Calculated properties

formula  space group  system  theory  remark  result  measured
SnSi3C4  P-43m, No. 215  ε = -3.6% along [111], all other strain components zero  GGA-PBEsol  -  E_strain 22.04 meV per atom; stress along the uniaxial loading direction (positive for tension) -17.17 GPa  -
ZrTi3Si3Ge  Pm, No. 6  -  GGA-PBE  -  DOS within ~0.2 eV of EF 0.309 states/eV per atom  -
FeCo6Pt7  P4/mmm, No. 123  ε_biax = -0.5% in the (001) plane  GGA-PBE  -  unit cell dimension a 2.686 Å; c 26.28 Å; mass per unit volume 15.54 g/cm3; mean nearest-neighbour distance 2.667 Å; shortest Fe–neighbor distance in the first coordination shell 2.686 Å; largest Fe–ligand distance in the first coordination shell 2.698 Å  -
titanium diselenide  -  freestanding sheet, in-plane εxx = εyy = -0.5%  GFN1-xTB (tight binding)  doubtful: so small a gap may close between the k-points  theoretical band gap Eg 0.0 eV  -
Sn3S5Se  P3m1, No. 156  ε_biax = +1.5% in the (0001) plane  PET-MAD-S 1.6+D3(BJ) (machine-learned potential)  -  volume 24 A^3/atom  -
Ga5P3As2  Imm2  -  GGA-PBE  doubtful: it includes the strain energy of another functional's geometry  ΔEf -0.4 eV atom⁻¹  -
Sn2GeTe3  P-3m1, No. 164  +1.2% uniaxial deformation along [1-100]  GGA-PBE  -  theoretical minimum direct energy gap 0.212 eV  -
HfZrO3Te  -  sheet  GGA-PBEsol  -  unit cell dimension a 3.212 Å; lattice parameter b 3.981 Å; mean nearest-neighbour distance 2.167 Å; out-of-plane distance between the outermost atoms 5.710 Å; shortest Zr–neighbor distance in the first coordination shell 2.097 Å; largest Zr–ligand distance in the first coordination shell 2.282 Å  -
W3MoO12  Pmmm  -0.5% uniaxial strain along [100]  GGA-PBE  -  E_strain 0.690 meV per atom; stress along the uniaxial loading direction (positive for tension) -2.987 GPa  -
WMo3S8  P-6m2, No. 187  -  PET-OMat-S+D3(BJ) (machine-learned potential)  -  ΔEf -1.0 eV atom⁻¹  -
Co2S2O9  Fdd2, No. 43  -  PBE+U  -  unit cell dimension a 7.012 Å; lattice parameter b 26.37 Å; c 7.089 Å  -
HfOSe  F-43m, No. 216  -  MACE-MPA-0 (machine-learned potential)  without LO-TO splitting  ω_max(Γ) 258 1/cm  -
cooperite (platinum(II) sulfide)  -  ε_biax = -1% in the (001) plane  GFN1-xTB (tight binding)  doubtful: it relaxed to a cell whose proportions differ from the given one's by over 8%; without LO-TO splitting  ω_max(Γ) 368 1/cm  -
β-lithium nitride  P63/mmc, No. 194  -  HSE06@PBE  -  theoretical minimum direct energy gap 3.367 eV  -
TiVO4  P21/c, No. 14  -  GGA-PBE  -  shortest O–neighbor distance in the first coordination shell 1.915 Å; largest O–ligand distance in the first coordination shell 1.989 Å  -
Ti2HfMoC4  C2/m  -  r²SCAN  -  volume 11 A^3/atom  -
Hf2ZrS6  P-3m1, No. 164  -0.75% uniaxial deformation along [1-100]  r²SCAN+D3(BJ)  without LO-TO splitting  ω_max(Γ) 358 1/cm  -
Ba3RhMn2O9  R3m, No. 160  -  PET-OMat-S (machine-learned potential)  -  compression modulus 90 GPa  -
AgCu2Br3  Cmcm, No. 63  -  MACE-MPA-0 (machine-learned potential)  -  volume 28 A^3/atom  -
Li2OsFeN6  R-3, No. 148  at a pressure of 8 GPa  DFT-LDA  -  net magnetization 0.0 Bohr magnetons per atom  -
Ni3Cu3Si2  R-3m  -  PET-OMat-S (machine-learned potential)  -  volume 11 A^3/atom  -
TaWMoN3  P3m1, No. 156  -  GGA-PBEsol  -  out-of-plane (c-axis) ρλ product 10.19 10⁻¹⁶ Ω m²  -
BST50  Pm, No. 6  +3% uniaxial deformation along [100]  revTPSS  -  theoretical band gap Eg 2.0 eV  Ba0.5Sr0.5TiO3 (alloy, Pm-3m): optical gap 3.05 eV (film, spin-coated at 5500 rpm on Si, annealed at 850 C, Tauc plot from reflectance)
fcc nickel  -  -  r²SCAN  -  net magnetization 0.7 Bohr magnetons per atom  saturation moment per atom 0.6 μB (fcc)
InGaCdO4  R3m, No. 160  at the lattice parameters of InGaZnO4  GGA-PBE  -  min. optical phonon freq. at Γ (imag. as negative) 52.46 1/cm  -
Rh  Fm-3m  -  PET-OMAD-S (machine-learned potential)  -  volume 13 A^3/atom  volume 13.75 Å³/atom (diffraction)
bct silicon  I4/mmm, No. 139  -  SevenNet-0 (machine-learned potential)  without LO-TO splitting  ω_max(Γ) 453 1/cm  Si (diamond, Fd-3m): highest zone-centre phonon 520.2 cm⁻¹ (single crystal, 298 K, Raman scattering)
TmAg2In  Fm-3m, No. 225  -  PBE+U  -  net magnetization 0.3 Bohr magnetons per atom  -
Tl2Ba2CuO6  I4/mmm  +4.5% uniaxial strain along [110], other dimensions held  GGA-PBE  -  mean nearest-neighbour distance 2.153 Å; shortest Cu–neighbor distance in the first coordination shell 1.997 Å; largest Cu–ligand distance in the first coordination shell 1.997 Å  -
GeSi2O6  C222, No. 21  ε = -2.25% along [001], all other strain components zero  HSE06@PBE  -  theoretical minimum direct energy gap 6.744 eV  -
PbHfN2  P3m1, No. 156  -  GGA-PBE  -  theoretical minimum direct energy gap 1.070 eV  -
Zr3GeO8  I-42m, No. 121  ε_biax = +0.8% in the (001) plane  GGA-PBE  -  volume 11 A^3/atom  unstrained Zr3GeO8 (I-42m): volume 10.91 Å³/atom (diffraction)